Formula & Space group & Case & Theory & Remark & Result & expt. \\
\hline
cubic ScCu₅ & F-43m, No. 216 & Mg substitutional on Sc, doped with 25% magnesium & DFT-r2SCAN & - & cell parameter a 6.807 Å; average distance from the dopant site to its 16 nearest neighbors 2.849 Å; relative change in mean atomic volume -0.325 % & - \\
trigonal HfTiS₂Se₂ & P3m1, No. 156 & Te substitutional on S (site 2 of 4), 1-in-12 replacement & r²SCAN+D3(BJ) & - & cell parameter a 3.605 Å; unit-cell parameter c 24.09 Å; average distance from the dopant site to its 3 nearest neighbors 2.849 Å; relative change in mean atomic volume 1.886 % & - \\
SrGeO3 & Pm-3m & Zr substituting for Sr, 1 in 8 & DFT-r2SCAN & - & cell parameter a 3.848 Å; relative change in mean atomic volume 3.583 % & - \\
orthorhombic IrIn₃ & Pnma, No. 62 & - & DFT-r2SCAN & - & cell parameter a 7.505 Å; b 8.348 Å; unit-cell parameter c 5.339 Å; crystallographic density Dx 10.66 g cm⁻³; ⟨dNN⟩ 2.759 Å; shortest interatomic distance 2.758 Å & a = 7.456, b = 8.314, c = 5.313 Å (single crystal, 295 K, single-crystal X-ray diffraction, on the paper's own axes) \\
orthorhombic MgCu₂SiSe₄ & Pmn2₁, No. 31 & Cd substitutional on Cu, 1-in-8 replacement & DFT-r2SCAN & - & cell parameter a 8.051 Å; b 6.845 Å; unit-cell parameter c 6.563 Å; average distance from the dopant site to its 4 nearest neighbors 2.635 Å; relative change in mean atomic volume 2.909 % & - \\
orthorhombic Hf₃Ti₂C₅ & Immm, No. 71 & - & DFT-r2SCAN & - & cell parameter a 3.204 Å; b 4.531 Å; unit-cell parameter c 16.00 Å & - \\
La2Pt3InGe4 & P-4m2 & - & DFT-r2SCAN & - & cell parameter a 4.373 Å; unit-cell parameter c 10.60 Å & - \\
tetragonal Mo₄Rh₂AlNi & P4/mmm, No. 123 & - & DFT-r2SCAN & - & cell parameter a 2.692 Å; unit-cell parameter c 7.882 Å; crystallographic density Dx 9.813 g cm⁻³; ⟨dNN⟩ 2.692 Å; average distance d_avg from Al to the 12 nearest atoms 2.726 Å; average distance d_avg from Ni to the 12 nearest atoms 2.726 Å & - \\
Ti2Ru3BiAs & Cm & - & DFT-HSE06 & - & cell parameter a 7.545 Å; b 4.355 Å; unit-cell parameter c 7.333 Å; crystallographic density Dx 10.02 g cm⁻³; ⟨dNN⟩ 2.512 Å; average distance d_avg from As to the 11 nearest atoms 2.803 Å & - \\
Ba2Au3Zn4Sn & P-4m2 & - & DFT-r2SCAN & - & cell parameter a 4.642 Å; unit-cell parameter c 10.78 Å & - \\
triclinic InAuZrTe₃ & P-1, No. 2 & Zn substitutional on In, 1-in-6 replacement & DFT-PBEsol & - & cell parameter a 4.021 Å; b 8.732 Å; unit-cell parameter c 9.754 Å; relative change in mean atomic volume -1.712 % & - \\
orthorhombic ScPt₂ & Fddd, No. 70 & - & DFT-r2SCAN & - & cell parameter a 5.606 Å; b 5.607 Å; unit-cell parameter c 24.90 Å & - \\
tetragonal HfTiTa₂Ge₂ & I4mm, No. 107 & Sc substitutional on Ta, 1-in-10 replacement & DFT-r2SCAN & - & cell parameter a 3.829 Å; unit-cell parameter c 14.53 Å; average distance from the dopant site to its 12 nearest neighbors 2.912 Å; relative change in mean atomic volume 0.472 % & - \\
Ag5Cu3 & C2/m & Li substituting for Cu (12-fold site), 1 in 9 & DFT-r2SCAN & - & cell parameter a 9.541 Å; b 2.875 Å; unit-cell parameter c 9.250 Å; average distance from the dopant site to its 12 nearest neighbors 2.694 Å; relative change in mean atomic volume 0.169 % & - \\
cubic perovskite BaMoO₃ & - & Te substitutional on Mo, doped with 25% tellurium & DFT-r2SCAN & doubtful: the cell's symmetry or starting geometry may have kept it from a lower structure & cell parameter a 4.109 Å; average distance from the dopant site to its 6 nearest neighbors 2.116 Å; relative change in mean atomic volume 5.330 % & - \\
tetragonal SrTaNO₂ & I4cm, No. 108 & - & DFT-r2SCAN & - & cell parameter a 5.582 Å; unit-cell parameter c 8.456 Å & - \\